Simulation summary

## WMoAsP [Pmm2], +3% uniaxial deformation along [010]
optB88-vdW results
density of states within about 0.4 eV of the Fermi energy: 0.499 states/eV per atom

## PbMgSe2 [P-6m2]
DFT-LDA results
remark: doubtful
density of states within about 0.2 eV of the Fermi energy: 0.121 states/eV per atom

## hexagonal H2CdO2, -2.4% biaxial strain parallel to (0001)
PET-OMAD-S+D3(BJ) (machine-learned potential) results
remark: without LO-TO splitting
top zone-centre optical mode: 3635 cm^-1
lab value: unstrained H2CdO2 (P-3m1): highest zone-centre phonon 3607 cm⁻¹ (powder, infrared absorption)

## La3C2I [P-3m1]
DFT (PBE) results
wavenumber of the lowest-lying optical phonon at the Brillouin zone centre (negative if imaginary): -163.7 cm^-1

## HgZn3S2Se2 [Amm2], +2% biaxial strain parallel to (010)
DFT (PBEsol) results
me*: 0.07 m_0

## InAsAl2N4 [P-42m]
SevenNet-0 (machine-learned potential) results
remark: without LO-TO splitting
top zone-centre optical mode: 630 cm^-1

## GaBP2 [P-4m2], -1% biaxial strain in the (001) plane
B3LYP results
computed direct band gap: 2.156 eV

## AlHf2TaO8 [I-4]
MACE-MPA-0 (machine-learned potential) results
formation energy from the elements: -3.4 eV atom⁻¹

## HfSi3C3Sn [Cm]
DFT (PBEsol) results
ρ: 6.303 g/cm3
average nearest-neighbor distance ⟨dNN⟩: 1.969 Å
lattice parameter along the a axis: 14.31 Å
length of lattice vector b: 3.079 Å
cell parameter along the c axis: 5.324 Å
∠(a, c) of the conventional cell: 110.3 degrees

## ScMn6Ge6 [P6/mmm]
DFT (PBE) results
density of states within about 0.4 eV of the Fermi energy: 0.533 states/eV per atom
spin polarisation in the vicinity of the Fermi level: 7.05 %
largest on-site spin moment: 2.056 μ_B
lab value: ordered moment 1.94 μB (for Mn, 300 K, neutron powder diffraction)

## ZrS2 [P-3m1], -1.5% biaxial strain parallel to (0001)
PBE+D3(BJ) results
ΔE vs. the undeformed cell: 5.241 meV/atom
average in-plane stress (tensile positive): -2.549 GPa

## HfSnSi2O8 [I-4m2], sheared by +4.5% between the [100] and [001] axes
DFT (PBE) results
remark: without LO-TO splitting
top zone-centre optical mode: 983 cm^-1

## HgCd2SeTe2 [Imm2]
PET-MAD-S 1.6+D3(BJ) (machine-learned potential) results
bulk modulus: 43 GPa

## rock-salt YAs [Fm-3m], -1.5% uniaxial deformation along [001]
DFT (PBEsol) results
remark: without LO-TO splitting
top zone-centre optical mode: 210 cm^-1

## HfTiSe4, nanosheet, ε_biax = +0.75% in plane
DFT (PBE) results
electron affinity: 5.3 eV

## TaNbC [P3m1]
DFT (PBE) results
remark: doubtful
average Fermi velocity: 3.140 10⁵ m/s

## Mo3ReS8 [Pmm2], -0.5% uniaxial deformation along [001]
GFN1-xTB (tight binding) results
remark: doubtful: it relaxed to a cell whose proportions differ from the given one's by over 8%
mean atomic volume: 18 Å³/atom

## Lu2ZnS4 [Fd-3m]
PBEsol+D3(BJ) results
mean atomic volume: 21 Å³/atom

## Sb2SeTe2 [R3m], +2% uniaxial strain along [11-20], other dimensions held
PET-OMat-S+D3(BJ) (machine-learned potential) results
ΔE vs. the undeformed cell: 2.135 meV/atom
longitudinal stress in uniaxial tension (+) or compression (−): 1.146 GPa

## trigonal K2GeF6, -0.5% uniaxial deformation along [0001]
DFT (PBEsol) results
lattice parameter along the a axis: 5.634 Å
cell parameter along the c axis: 4.620 Å
ρ: 3.463 g/cm3
average nearest-neighbor distance ⟨dNN⟩: 2.045 Å
minimum distance from F to its nearest neighbors: 1.820 Å
distance from F to its farthest first-shell neighbor: 1.820 Å
lab value: unstrained K2GeF6 (P-3m1): a = 5.62, c = 4.65 Å (Debye-Scherrer X-ray powder diffraction), density 3.32 g/cm³

## PbZrO3 [Amm2]
MACE-MPA-0 (machine-learned potential) results
mean atomic volume: 15 Å³/atom
lab value: volume 14.36 Å³/atom (diffraction)

## YAgOTe [P3m1]
MACE-MPA-0 (machine-learned potential) results
remark: doubtful: it relaxed to a cell whose proportions differ from the given one's by over 8%; without LO-TO splitting
top zone-centre optical mode: 311 cm^-1

## Au [Fm-3m]
MS2 results
computed band gap: 0.0 eV
lab value: band gap 0 eV (a metal, no gap)

## PtPd2NiSi2 [P3m1]
DFT (PBE) results
density of states within about 0.2 eV of the Fermi energy: 0.352 states/eV per atom

## Ta4NbC5 [R-3m]
DFT (PBE) results
lattice parameter along the a axis: 3.168 Å
cell parameter along the c axis: 38.79 Å
ρ: 12.96 g/cm3
average nearest-neighbor distance ⟨dNN⟩: 2.236 Å
minimum distance from C to its nearest neighbors: 2.228 Å
distance from C to its farthest first-shell neighbor: 2.249 Å

## CdZnO2 [P3m1], +4.5% biaxial strain in the (0001) plane
DFT (PBE) results
lattice parameter along the a axis: 3.585 Å
cell parameter along the c axis: 5.417 Å
ρ: 5.779 g/cm3
average nearest-neighbor distance ⟨dNN⟩: 2.068 Å
minimum distance from Cd to its nearest neighbors: 2.190 Å
distance from Cd to its farthest first-shell neighbor: 2.251 Å

## NbW3Se8 [Pmm2], +3.6% uniaxial deformation along [100]
PBE+D3(BJ) results
mean atomic volume: 21 Å³/atom

## ThGeO4 [I41/a]
DFT (PBEsol) results
me*: 0.57 m_0

## ZrSi3O8 [P3m1]
DFT (r2SCAN) results
remark: doubtful: it includes the strain energy of another functional's geometry
formation energy from the elements: -3.1 eV atom⁻¹

## Ti2Sn2S5Se3 [Pm]
r2SCAN+D3(BJ) results
average Ti-site bond length (6 nearest neighbors): 2.500 Å

## WCrO6 [Cmmm]
DFT (PBEsol) results
mean atomic volume: 14 Å³/atom

## Rb2N2O3Se2S [Pm], +1.6% biaxial strain parallel to (001)
DFT (r2SCAN) results
computed band gap: 1.3 eV